Calculated properties

Crystal; Space group; Case; Functional; Remark; Result; experiment
C14H12N2O4; P-1; at 3 GPa; r2SCAN+D3(BJ); -; "unit-cell parameter a 3.565 Å; b lattice parameter 8.384 Å; c-axis lattice parameter 9.257 Å; ρ 1.814 g/cm^3; avg. NN distance rNN 1.134 Å; minimum first-shell distance around H 1.077 Å"; C14H12N2O4 (P-1): a = 3.804, b = 8.874, c = 9.876 Å (single crystal, 150 K, single-crystal diffraction, on the paper's own axes)
La2PdPtAl2N2; P21/m, no. 11; in the La2PdPtGa2N2 lattice; r2SCAN; -; D(E) averaged from about 0.4 eV below to about 0.4 eV above EF 0.333 states/eV per atom; -
alpha-cristobalite germanium(IV) oxide; -; ε_[110] = -1.6%, uniaxial; PBEsol+D3(BJ); -; "hole eff. mass (directional harmonic avg.) 2.436 m_0; strain energy 0.361 meV atom⁻¹; uniaxial stress (tension positive) -0.331 GPa"; -
NpTeO5; -; free-standing 2D crystal; r2SCAN; -; ionization energy 6.59 eV; -
Ni3Ge4; R-3m; -; optB88-vdW; doubtful: it includes the strain energy of another functional's geometry; formation energy -0.11 eV per atom; -
BaHgSi; P63/mmc, no. 194; -; MACE-MPA-0 (machine-learned potential); -; formation energy -0.37 eV per atom; -
TiPtGe; P4/nmm, no. 129; biaxially strained by +1.5% in the (001) plane; LDA; -; D(E) averaged from about 0.2 eV below to about 0.2 eV above EF 0.376 states/eV per atom; -
Sr4SeTe3; Cmmm; -1.2% uniaxial strain along [100]; PBEsol+D3; doubtful; CBM effective mass 0.35 m_0; -
YSeS; Cm; -; HSE06; -; calculated bandgap 2.60 eV; -
ScPS2; C2/c, no. 15; -; PET-OMAD-S (machine-learned potential); -; V/N 19.0 Å^3/atom; -
Pb2NbIrO6; Fm-3m, no. 225; -; HLE17; doubtful; hole eff. mass (directional harmonic avg.) 1.999 m_0; -
Zn5In2S8; I-4m2, no. 119; ε_[110] = +1.6%, uniaxial; r2SCAN; -; V/N 21.7 Å^3/atom; -
Ag2Cr2SnS6; C2/m, no. 12; C2/m configuration, 67% heteroatomic pairs; TASK; -; total magnetic moment per atom 0.55 Bohr magnetons per atom; -
Ce2PdIn8; P4/mmm, no. 123; -; PBEsol; -; highest spin moment of any atom 0.505 μB; -
scandium trichloride; Pmmn, no. 59; -; optPBE-vdW; -; "R(589 nm) 12.90 %; RI at 589 nm 2.121; k (589 nm) 0.000; RI at 193 nm 1.404; k (193 nm) 0.960"; -
ordered GeSe0.25S0.75; P1, no. 1; -; LDA; -; calculated bandgap 0.32 eV; -
Ag2HgSiSe4; Pmn21; -; r2SCAN; -; "hole eff. mass (directional harmonic avg.) 0.708 m_0; median optical excitation energy 4.338 eV"; -
carbon diselenide; P42/mnm, no. 136; -; r2SCAN+rVV10; -; calculated bandgap 2.39 eV; -
Na4SrTe2F2; P4/mmm; -; r2SCAN+D4; doubtful: it includes the strain energy of another functional's geometry; formation energy -1.81 eV per atom; -
Ag4SnSb; P4mm, no. 99; -; HSE06; -; formation energy 0.03 eV per atom; -
Ti5Ir6Al; Immm, no. 71; -; PBEsol; -; θD^el 381.4 K; -
Hf6SnBi2; P-62m, no. 189; ε_[0001] = -1.5%, uniaxial; r2SCAN; -; average lateral strain 0.442 %; -
IrCoNiSi6; Imm2, no. 44; -; r2SCAN; -; "ρ 6.540 g/cm^3; avg. NN distance rNN 2.319 Å; unit-cell parameter a 3.825 Å; b lattice parameter 5.525 Å; c-axis lattice parameter 11.50 Å; ⟨d⟩ from the Ir site to its 8 NNs 2.442 Å"; -
ordered Al0.25Ga0.75As0.25Sb0.75; P3m1, no. 156; -; PET-OMat-S (machine-learned potential); -; lowest optical-branch frequency at the BZ center (negative for an imaginary mode) 36.12 cm-1; -
In7P2As2Sb3; R3m, no. 160; -; PBEsol; -; V/N 30.1 Å^3/atom; -
In7Pb5; Pmm2; +1.5% biaxial strain in the (001) plane; HSE06; -; calculated bandgap 0.00 eV; -
HfNi2Si2; I4/mmm, no. 139; ε_[110] = +1%, uniaxial; SG4; -; V/N 13.3 Å^3/atom; -
AuGaGeSe4; I-4, no. 82; -; vdW-DF-C09; -; "elastic stiffness constant C13 34.93 GPa; elastic stiffness constant C33 59.72 GPa; elastic stiffness constant C44 25.35 GPa; Poisson's ratio (Hill) 0.300; longitudinal sound speed in the polycrystalline material 3.324 km/s; shear sound speed (polycrystalline) 1.775 km/s"; -
YCu2GeP; I4mm, no. 107; -; HSE06; -; lowest optical-branch frequency at the BZ center (negative for an imaginary mode) -59.22 cm-1; -
LuMn2Sn2; I4/mmm, no. 139; biaxially strained by -1.5% in the (100) plane; HSE06; not the ground state; "D(E) averaged from about 0.2 eV below to about 0.2 eV above EF 0.521 states/eV per atom; highest spin moment of any atom 4.360 μB; strain energy 2.928 meV atom⁻¹; average in-plane stress (tensile positive) -1.445 GPa"; -
CuAl4MnSe8; R3m, no. 160; -; PET-OMat-S (machine-learned potential); -; formation energy -0.69 eV per atom; -
TiSSe; I212121, no. 24; +2% [010] uniaxial strain, lateral dimensions fixed; PBEsol; -; calculated bandgap 0.99 eV; -